Formula  Symmetry  System  Method  Remark  Net moment [μB per atom]  experimental value
TiVS<sub>4</sub>  -  2D sheet, on the lattice of HfVS4  PBE  -  0.17  -
Be<sub>12</sub>V  I4/mmm  -  WC  -  0.03  -
TiReS<sub>4</sub>  P-6m2  at 2 GPa  PBE+D3(BJ)  -  0.08  -
IrMoO4  Cmmm  -  PBEsol+U  not the ground state  0.20  -
FeCo<sub>7</sub>  P4/mmm  -1.5% uniaxial strain along [100], other dimensions held  PBE  -  1.71  -
spinel CuCr<sub>2</sub>Se<sub>4</sub>  -  -  PBEsol  -  0.74  saturation moment per atom = 0.706 μB (spinel, 4 K)
Sr6Cr5PtO18  P3m1  -  PBE+U  -  0.06  -
Li7Mn4IrO12  C2  -  r2SCAN  -  0.58  -
TiTa2NbCo8  R3m  +0.8% uniaxial strain along [0001]  r²SCAN+rVV10  -  0.92  -
TbAl<sub>4</sub>  Imma  -  r²SCAN+D3(BJ)  -  1.19  -
FeNiO2  C2/m  -  LDA  -  0.00  -
CoF<sub>3</sub>  R-3c  -  RPBE  -  0.97  -
MnFe3Co4  Cm  +0.8% biaxial strain in the (001) plane  PBEsol  -  2.13  -
K<sub>2</sub>CuF<sub>4</sub>  Fmmm  -  PBEsol  not the ground state  0.00  -
LaYTi<sub>2</sub>O<sub>6</sub>  Pm  on the lattice of LaYSc2O6  SCAN  -  0.20  -
TiCrBi  P-62m  -  r2SCAN  doubtful  0.82  -
half-Heusler NiCrSb  -  -  PBE  -  1.00  -
PtPdCo4  R-3m  -  rSCAN  -  1.43  -
MnS<sub>2</sub>  Fd-3m  spins alternating (001) planes  r²SCAN+rVV10  -  0.00  -
FeNiB<sub>2</sub>  Amm2  -  PBEsol  -  0.28  -
CuF<sub>2</sub>  -  2D sheet, -1.2% biaxial strain in its plane  PBEsol+U  -  0.33  -
CoIr  P-3m1  -  vdW-DF-cx  -  0.79  -
FePd  Pm-3m  -  LDA  not the ground state  1.65  Fe0.5Pd0.5 (alloy, Fm-3m): saturation moment per atom = 1.604 μB
RuRhCo2  P3m1  -0.75% biaxial strain in the (0001) plane  PBEsol  -  0.75  -
PbFeO<sub>3</sub>  Pm-3m  -  PBEsol  -  0.68  -
Ba4FeNiO8  Pc  +2.25% biaxial strain in the (001) plane  PBEsol  -  0.42  -
CrPCl  P3m1  on the lattice of CrAsCl  r²SCAN+rVV10  -  0.67  -
AlV<sub>3</sub>O<sub>6</sub>  Pm  -  PBEsol  -  0.46  -
V<sub>2</sub>CrTa<sub>3</sub>C<sub>6</sub>  C2/m  -  PBEsol  -  0.11  -
Nb<sub>2</sub>MnFe  P4/mmm  -  PBE  -  0.21  -
CoNiBr<sub>4</sub>  -  2D sheet, +1.5% biaxial strain in its plane  PBE  -  0.83  -
Fe  Im-3m  -  PBEsol  -  2.12  saturation moment per atom = 2.219 μB (bcc)